{"formula": "Cs3BO3", "sg": "P-1", "case": "no spin", "xc": "PBE", "ΔH_f [eV atom⁻¹]": -1.84}
{"formula": "Np₂Pd₂In", "sg": "P4/mbm", "xc": "PBE", "ΔH_f [eV atom⁻¹]": -0.21}
{"formula": "Na₂Fe₃Cl₈", "sg": "R3̄m", "xc": "r²SCAN", "volumetric mass density [g/cm3]": 2.79, "decomposition energy (negative if stable) [meV atom⁻¹]": 2, "E_coh per atom [eV atom⁻¹]": 3.45}
{"formula": "CuAlTeS", "sg": "Pnma", "xc": "PBE", "V/N [Å^3/atom]": 26.1}
{"formula": "SeOBr2", "sg": "I-4", "xc": "r2SCAN+D4", "calculated lowest direct bandgap [eV]": 2.62}
{"formula": "NiCoAlO₄", "sg": "Imma", "xc": "r2SCAN+U", "V/N [Å^3/atom]": 9.3}
{"formula": "vanadium tribromide", "sg": "C2/c", "observed": "VBr3 (R-3): density = 4.41 g/cm³ (X-ray density)", "xc": "HSE06", "calculated lowest direct bandgap [eV]": 2.78, "volumetric mass density [g/cm3]": 3.34}
{"formula": "CsAgMnO3", "sg": "P21/m", "xc": "HSE06", "magnetic moment per atom [μB/atom]": 0.00}
{"formula": "Fr₂NaSbCl₆", "sg": "Fm3̄m", "xc": "the Bethe-Salpeter equation (on r2SCAN's bands)", "lowest singlet exciton binding energy from the Bethe–Salpeter equation [eV]": 0.826, "E(first bright exciton) − E(S_1) [meV]": 0.000, "energy difference ΔE between the first non-dark singlet state and the lowest singlet state [meV]": 0.000, "total oscillator strength of the lowest bright exciton [per nm³]": 2.85, "oscillator strength of the first bright exciton along its strongest polarization direction [per nm³]": 2.9, "ΔE_ST [meV]": 1035.2}
{"formula": "BaPt", "sg": "P6₃/mmc", "observed": "volume = 30.01 Å³/atom (293 K, diffraction)", "xc": "r2SCAN+rVV10", "V/N [Å^3/atom]": 29.9}
{"formula": "siegenite (Ni₂CoS₄)", "xc": "PBE", "magnetic moment per atom [μB/atom]": 0.00}
{"formula": "Mo₅Si₂N₈", "sg": "R3m", "xc": "PBE", "volumetric mass density [g/cm3]": 6.60, "decomposition energy (negative if stable) [meV atom⁻¹]": 21, "E_coh per atom [eV atom⁻¹]": 6.10, "N(E_F) [per eV per atom]": 0.35}
{"formula": "Ba3FeRuO7", "sg": "I4mm", "xc": "r²SCAN", "maximum magnetic moment on an individual atom [μB]": 3.68, "saturation magnetization [T]": 0.00, "magnitude of the spin polarisation of the Fermi-level density of states [%]": 0.0, "energy advantage of parallel spin alignment over the best alternative arrangement [meV per magnetic atom]": -11}
{"formula": "CdZn4", "sg": "P-3m1", "xc": "r²SCAN", "magnetic moment per atom [μB/atom]": 0.00}
{"formula": "lithium pentaferrite", "sg": "R3m", "case": "transition: Curie", "xc": "r2SCAN+U fit to orders", "mean-field estimate of the Curie point from J_ij fitted to spin-configuration energies [K]": 900, "Curie–Weiss temperature Θ_CW from exchange parameters fitted to magnetic orderings [K]": -793, "magnon bandwidth from energy mapping [meV]": 144, "spin stiffness D (fit to magnetic orderings) [meV Å²]": 358}
{"formula": "BaMn₂Ni₂As₃", "sg": "P4̄m2", "xc": "r²SCAN", "volumetric mass density [g/cm3]": 6.38, "E_coh per atom [eV atom⁻¹]": 3.91, "N(E_F) [per eV per atom]": 0.362}
{"formula": "K₅Na₇O₆", "sg": "P1", "xc": "r²SCAN", "V/N [Å^3/atom]": 17.4}
{"formula": "disilver oxide", "sg": "P3̄m1", "xc": "PBE", "magnetic moment per atom [μB/atom]": 0.00}
{"formula": "Ag₃Ni₂F₇", "sg": "Amm2", "xc": "r2SCAN+U", "volumetric mass density [g/cm3]": 6.02, "decomposition energy (negative if stable) [meV atom⁻¹]": 9}
{"formula": "K₂Na₂Zn₃F₁₀", "sg": "I4/mmm", "xc": "r²SCAN", "ΔH_f [eV atom⁻¹]": -2.80}
{"formula": "MgSc₂O₄", "sg": "Fd3̄m", "xc": "HSE06", "calculated lowest direct bandgap [eV]": 5.73}
{"formula": "K2SnTe5", "sg": "I4/mcm", "xc": "HSE06", "calculated lowest direct bandgap [eV]": 1.48}
{"formula": "LiMnTe₂", "sg": "Pnnm", "xc": "r²SCAN", "calculated electronic band gap [eV]": 0.00}
{"formula": "Ni₅Be₄P", "sg": "P4/m", "xc": "r²SCAN", "magnetic moment per atom [μB/atom]": 0.00}
{"formula": "YMoF₆", "sg": "Fm3̄m", "xc": "r²SCAN", "magnetic moment per atom [μB/atom]": 0.00}
{"formula": "Y₆Co₂B", "sg": "Immm", "xc": "PBEsol", "volumetric mass density [g/cm3]": 5.56, "N(E_F) [per eV per atom]": 0.91}
{"formula": "CuNi₃O₄", "sg": "I4/mmm", "xc": "r²SCAN", "volumetric mass density [g/cm3]": 6.93, "decomposition energy (negative if stable) [meV atom⁻¹]": 55, "E_coh per atom [eV atom⁻¹]": 4.66}
{"formula": "Zn₂In₂S₅", "sg": "R3m", "observed": "band gap = 2.65 eV (IIIa, 77 K, direct, E perpendicular to c, reflection)", "xc": "HSE06", "calculated lowest direct bandgap [eV]": 0.77}
{"formula": "Y2Mn4O7", "sg": "C2/m", "xc": "HSE06", "E_g^HSE06 [eV]": 3.54}
{"formula": "HgCdSe2", "sg": "R3m", "xc": "r2SCAN+rVV10", "remark": "the crystal is unstable", "energy released on O₂ uptake [eV per molecule]": 2.98}
{"formula": "chromium sesquioxide", "sg": "C2/c", "observed": "Cr2O3 (corundum, R-3c): ordered moment = 2.8 μB (for Cr, neutron diffraction)", "xc": "r2SCAN+U", "maximum magnetic moment on an individual atom [μB]": 2.39, "saturation magnetization [T]": 0.00, "energy advantage of parallel spin alignment over the best alternative arrangement [meV per magnetic atom]": -63}
{"formula": "Gd₄BiO₄Br", "sg": "C2/m", "xc": "r2SCAN+rVV10", "volumetric mass density [g/cm3]": 8.29, "E_coh per atom [eV atom⁻¹]": 6.35, "N(E_F) [per eV per atom]": 0.115}